Experiment gives SeO2 (selenolite, tetragonal, P42/mbc) a density of 4.161 g/cm³ (299 K, X-ray diffraction). At the r2SCAN+rVV10 level, orthorhombic selenious anhydride (SeO2) [Cmce] shows a crystal density of 3.77 g/cc, a decomposition energy ΔEd (compound minus competing phases) of 34 meV/atom and a cohesive energy of 3.52 eV atom⁻¹. At the DFT-r2SCAN level, Sc3NiGa3Ge2 [P-62m] shows a calculated band gap of 0.0 eV. According to DFT-r2SCAN, cubic V3AlC [Pm-3m] has a crystal density of 4.99 g/cc, a cohesive energy of 5.40 eV atom⁻¹ and a density of states at the Fermi level of 0.60 per eV per atom. According to r2SCAN+U fit to orders, Monte Carlo, monoclinic MnSe2O5 [C2/c] has a Néel temperature from energy mapping of 7 K. At the r2SCAN+rVV10 level, cubic perovskite rubidium lead trichloride [Pm-3m] shows a crystal density of 3.75 g/cc, a decomposition energy ΔEd (compound minus competing phases) of 87 meV/atom and a cohesive energy of 3.30 eV atom⁻¹. According to DFT-r2SCAN, Li2EuPb [Fm-3m] has a shear modulus G of 25 GPa and a modulus of elasticity of 60 GPa. According to r2SCANh, monoclinic Bi2TaO5Br [C2/m] has a V/N of 20 Å³/atom. According to DFT-r2SCAN, orthorhombic cobalt monoboride (CoB) [Pnma] has a formation energy per atom of -0.3 eV atom⁻¹. According to r2SCAN+U, KPbFe2O3F3 [R32] has a crystal density of 5.99 g/cc and a decomposition energy ΔEd (compound minus competing phases) of 62 meV/atom. At the DFT-r2SCAN level, YHf4Ga4As [Pmmn] shows a net magnetic moment μ of 0.0 Bohr magnetons per atom. According to DFT-HSE06, rhombohedral Pb3CdCl8 [R-3m] has a calculated smallest direct gap of 3.80 eV. Measurements on Ag2HgSnSe4 (Pmn21) find a density of 6.523 g/cm³ (orthorhombic, calculated from X-ray data). According to r2SCAN+rVV10, Ag2HgSnSe4 [Pmn21] has a crystal density of 6.39 g/cc, a decomposition energy ΔEd (compound minus competing phases) of 14 meV/atom and a cohesive energy of 2.93 eV atom⁻¹. At the DFT-r2SCAN level, orthorhombic LaAgTc2O6 [Pmma] shows a net magnetic moment μ of 0.0 Bohr magnetons per atom. At the r2SCAN+U level, tetragonal MgV3O4 [I4/mmm] shows a maximum on-site magnetic moment of 2.19 μ_B, a μ_0M_s of 0.00 T and an energy of the lowest non-ferromagnetic order relative to the ferromagnetic state of -272.6 meV per magnetic atom. At the r2SCAN+rVV10 level, orthorhombic TlPbPS4 [Pnma] shows a formation energy per atom of -0.6 eV atom⁻¹. At the r2SCAN+U+rVV10 level, MnTcBr6 [P-31m] shows a formation energy per atom of -0.8 eV atom⁻¹. At the r2SCAN+U+rVV10 level, InCrF5 [C2/c] shows a crystal density of 4.33 g/cc and a decomposition energy ΔEd (compound minus competing phases) of 89 meV/atom. According to RPBE, Heusler YPd2Bi (compare: mixture) has a DFT-RPBE band gap energy Eg of 0.00 eV. According to r2SCAN+rVV10, tetragonal YScSb [P4/nmm] has a formation energy per atom of -1.0 eV atom⁻¹. According to r2SCAN+U, triclinic Cu2TiF8 [P-1] has a V/N of 13 Å³/atom. Experimentally, CaO2 (CaC2 type, I4/mmm) has a formation enthalpy of -157.5 kcal/mol (298 K). At the DFT-r2SCAN level, CaO2 [P-1] (no spin) shows a formation energy per atom of -2.1 eV atom⁻¹. Measurements on B2O3 (B2O3-I (hexagonal), P3121) find a density of 2.56 g/cm³. Measurements on B2O3 (hexagonal, P3121) find a cohesive energy of 6.4718 eV per atom (0 K). According to r2SCAN+rVV10, diboron trioxide-I (without spin polarization) has a crystal density of 2.61 g/cc and a cohesive energy of 6.81 eV atom⁻¹. According to DFT-r2SCAN, Ra2AcNbO6 [C2/m] has an optical dielectric constant calculated with r2SCAN of 4.42. At the DFT-r2SCAN level, hexagonal ordered Hf0.5Ti1.5Al [P-6m2] shows a formation energy per atom of -0.3 eV atom⁻¹. In the lab, LaMnO3 (Pnma) shows a formation enthalpy of -1425 kJ/mol, or -2.954 eV/atom (298.15 K, experimental standard enthalpy). At the r2SCAN+rVV10 level, LaMnO3 [Pnma] shows a formation energy per atom of -3.1 eV atom⁻¹. According to DFT-PBE, tetragonal CaZn2 [I41/amd] has a V/N of 23 Å³/atom. At the r2SCAN+rVV10 level, rhombohedral AgP3Se6 [R3] shows a net magnetic moment μ of 0.0 Bohr magnetons per atom. According to PBEsol+DMFT at 600 K with a fixed double counting, monoclinic Ni4PdPt [C2/m] (double counting: fixed, kelvin: 600) has a smaller of the magnetic-ion shares of the valence and conduction band edge states in DMFT, taken as 0 when no gap exists or a wide band sets it of 0.0 %. At the DFT-r2SCAN level, trigonal CaCuTeI [P3m1] shows a V/N of 30 Å³/atom. According to DFT (LDA), monoclinic ordered BiI1.5Cl1.5 [C2] has a V/N of 36 Å³/atom. At the r2SCAN+rVV10 level, orthorhombic CsCd3AuTe4 [C222] shows a net magnetic moment μ of 0.0 Bohr magnetons per atom. At the r2SCAN+U+rVV10 level, orthorhombic CsNiWCl6 [Pmma] shows a V/N of 29 Å³/atom.